Cu3SbSe4 [I-42m] was studied in HSE06, corrected for spin-orbit coupling, where its formation energy equals -0.28 eV per atom. Measurements on it find a formation enthalpy of -178.6 kJ/mol (powder, 298 K, EMF).

2H-MoSe₂ (r2SCAN+rVV10 optimized structure) was studied in DD-RSH-CAM with spin-orbit coupling, where its theoretical smallest direct band-gap energy Eg,dir equals 1.72 eV. When MoSe2 (P63/mmc) is measured, the smallest direct gap is 1.69 eV (2H, single crystal, 77 K, A exciton series limit, E perpendicular to c, exciton absorption series).

SmPO4 [P21/c] was studied in r2SCAN0, where its a-axis lattice constant equals 6.326 Å, its b lattice parameter equals 6.868 Å, its lattice parameter c equals 8.013 Å and its crystallographic angle β equals 126.13 degrees. Measurements on it find b = 6.888 Å (diffraction, on the paper's own axes).

Within PBE, B1 INa is found to have a vL of 2.71 km/s, a transverse acoustic velocity of 1.53 km/s and a Debye temperature of 155 K. Experimentally, INa (Fm-3m) has a longitudinal speed of sound of 2.731 km/s (NaCl structure, polycrystal, derived from elastic constants and density, VRH average), a transverse speed of sound of 1.518 km/s (NaCl structure, polycrystal, derived from elastic constants and density, VRH average) and a Debye temperature of 163.2 K (calorimetric, limit at 0 K).

Within BEEF-vdW, K3CdB5O10 [P21/c] is found to have an a-axis lattice constant of 7.753 Å, a b lattice parameter of 19.713 Å, a lattice parameter c of 8.498 Å and a crystallographic angle β of 119.70 degrees.

Within vdW-DF-cx, β-Na₂S₂ [P6₃/mmc] is found to have a formation energy of -0.89 eV per atom. When it is measured, the formation enthalpy is -398 kJ/mol (powder, 298.15 K, experimental value quoted from the National Bureau of Standards tables).

Sc₅Si₃ [P6₃/mcm] was studied in AM05, where its volume per atom equals 19.1 A^3/atom.

rutile CrO2 [P42/mnm] was studied in r2SCAN+rVV10, where its vL equals 9.23 km/s, its transverse acoustic velocity equals 4.96 km/s and its Debye temperature equals 766 K.

Within revTPSS, cubic SeZn is found to have a zone-centre transverse optical phonon frequency of 199 cm⁻¹. In the lab, it shows a zone-centre TO phonon of 210 cm⁻¹ (zincblende, 300 K).

KO₆Te₂Y [Pnma] was studied in PBE0, where its theoretical smallest direct band-gap energy Eg,dir equals 5.15 eV.

Within vdW-DF3-opt2, SrBi2Nb2O9 [Cmc21] is found to have a formation energy of -2.49 eV per atom.

Within vdW-DF2, cotunnite-type Cl₂Sn is found to have a formation energy of -1.31 eV per atom. Experimentally, it has a formation enthalpy of -325.1 kJ/mol (298 K, tabulated standard enthalpy of formation).

Within CAM-B3LYP, cubic perovskite CsCaCl3 [Pm-3m] (on the r2SCAN+rVV10 structure) is found to have a theoretical electronic band gap of 9.79 eV.

Within r2SCAN, CsCu2I3 [Cmcm] is found to have a formation energy of -0.74 eV per atom.

rutile-type CoF₂ was studied in rVV10, where its volume per atom equals 11.9 A^3/atom. Experiment gives it a volume of 11.68 Å³/atom (diffraction).

P₂Se₆Sn₂ [P2₁/c] was studied in BLYP (remark: it relaxed far from the starting structure), where its volume per atom equals 32.0 A^3/atom. As measured, P2Se6Sn2 (P21/c) has a volume of 25.23 Å³/atom (diffraction).

perovskite O₃ScSm was studied in B3LYP, where its a-axis lattice constant equals 5.808 Å, its b lattice parameter equals 8.047 Å and its lattice parameter c equals 5.552 Å. In the lab, it shows a = 5.762, b = 7.967, c = 5.534 Å (diffraction, on the paper's own axes).

Within r2SCAN, CNb₂Sn MAX phase is found to have a G_iso of 83.5 GPa, a Young's modulus of a randomly oriented polycrystal of 215 GPa, an effective isotropic Poisson ratio of 0.290, a C11 of 262 GPa, a C12 of 104 GPa and a C13 of 136 GPa. In the lab, it shows a Young's modulus of 216 GPa.

Within r2SCAN, Heusler Pd₂SnTi is found to have a volume per atom of 16.5 A^3/atom.

Within PBEsol, NaYbS2 [R-3m] is found to have a theoretical electronic band gap of 0.00 eV. When NaYbS2 (R-3m) is measured, the band gap is 2.7 eV (optical absorption).

Within r2SCAN+rVV10 with independent particles and HSE06's gap, at 589 nm, fluorite-type Cl₂Sr (r2SCAN+rVV10 optimized structure) is found to have an index of refraction of 1.71 and an optical birefringence of 0.000. In experiments on it, the refractive index is 1.65 (at 589 nm).

Within vdW-DF-cx, cubic BaO₃Sn is found to have an a-axis lattice constant of 4.128 Å. Measurements on it find a = 4.117 Å (cubic).

Within HSE06, monoclinic Cu₂GeS₃ [Cc] is found to have an a-axis lattice constant of 6.461 Å, a b lattice parameter of 11.328 Å, a lattice parameter c of 6.449 Å and a crystallographic angle β of 108.50 degrees. As measured, it has a = 5.3 Å (on the paper's own axes).

Within AM05, tetragonal rutile O₂Sn (remark: without LO-TO splitting) is found to have a highest Γ-point phonon frequency of 729 cm⁻¹. In experiments on it, the highest zone-centre phonon is 773 cm⁻¹ (rutile (cassiterite), Raman).

Mn₄Nb₂O₉ [P3̄c1] was studied in r2SCAN+U, where its volume per atom equals 11.7 A^3/atom. Experimentally, it has a volume of 10.96 Å³/atom (diffraction).

Within r2SCAN0, CdCsTe₃Tm [Cmcm] is found to have an a-axis lattice constant of 4.481 Å, a b lattice parameter of 17.085 Å and a lattice parameter c of 11.752 Å. In experiments on it, a = 4.457, b = 16.824, c = 11.696 Å (293 K, diffraction, on the paper's own axes).

tetragonal H₂O₄PRb was studied in r2SCANh, where its theoretical electronic band gap equals 7.10 eV.

BaF₃Li [Pm3̄m] was studied in PBE+D3, where its theoretical electronic band gap equals 6.72 eV. In experiments on it, the band gap is 9.8 eV.

linnaeite (Co₃S₄) was studied in optB88-vdW, where its a-axis lattice constant equals 9.340 Å. Experiment gives it a = 9.406 Å (spinel).

Within rVV10, Ni₃S₂ [R32] is found to have a volume per atom of 13.8 A^3/atom. In experiments on it, the volume is 13.60 Å³/atom (diffraction).

bütschliite C₂CaK₂O₆ was studied in r2SCAN+D4, Reuss's bound, as under hydrostatic pressure, where its B0 equals 50 GPa. In the lab, C2CaK2O6 (R-3m) shows a bulk modulus of 48.8 GPa (single crystal, 298 K, single-crystal synchrotron XRD in helium to 6 GPa).

AlB2-type B₂Cr was studied in LDA (remark: in its own antiferromagnetic order), where its net magnetic moment μ equals 0.00 Bohr magnetons per atom.